DFT results

Li8HfO6 (R-3, no. 148), +1% biaxial strain parallel to (0001) | DFT-PBE | lattice constant a 5.547 Å | lattice constant c 15.39 Å | density 4.008 g/cm³ | mean distance to the nearest neighbour 1.956 Å | shortest distance from O to its first shell of neighbours 1.911 Å | longest distance from O to its first shell of neighbours 2.143 Å
NaICl2 (R-3m) | PBEsol+D3(BJ) | energy of formation -1.1 eV/atom
rutile tin dioxide (P4_2/mnm, no. 136) | MACE-MPA-0 (machine-learned potential) | energy of formation -1.8 eV/atom; vs expt.: formation enthalpy -138.8 kcal/mol (rutile)
PdPb2 (I4/mcm, no. 140), at a pressure of 1.5 GPa | DFT-PBEsol | calculated band gap 0.0 eV; vs expt.: PdPb2 (C16, I4/mcm) at ambient pressure: band gap 0 eV (a metal, no gap)
Mg5Zn2O7 (C2/m, no. 12) | rigid-ion Morse (force field) | volume 9 Å³/atom
In3AsSb2 (Imm2, no. 44) | PET-OMat-S (machine-learned potential) | volume 34 Å³/atom
Te2V2O9 (Fdd2, no. 43), +2% biaxial strain parallel to (001) | PET-MAD-S 1.6 (machine-learned potential) | energy relative to the unstrained cell 2.528 meV/atom | mean in-plane stress, positive in tension 1.433 GPa
CsYAg8 (C2/m, no. 12) | DFT-PBEsol (remark: doubtful) | density of states within about 0.2 eV of the Fermi level 0.375 states/eV per atom
RbCuTiN2 (P-4m2, no. 115), uniaxial [001] strain of -0.75% | PET-OMAD-S (machine-learned potential) | volume 16 Å³/atom
GaAlN2 (P3m1, no. 156), ordering with P3m1 symmetry, 33% of pairs unlike | PET-OMat-S (machine-learned potential) | energy of formation -1.0 eV/atom
AlB3N4 (Pmm2, no. 25), at a pressure of 4.5 GPa | GLLB-SC (remark: doubtful) | mean electron mass 0.77 m_e
silver antimony telluride (P4_2/mmc, no. 131) | DFT-PBE | volume 28 Å³/atom; vs expt.: AgSbTe2 (P4/mmm): volume 27.91 Å³/atom (293 K, diffraction)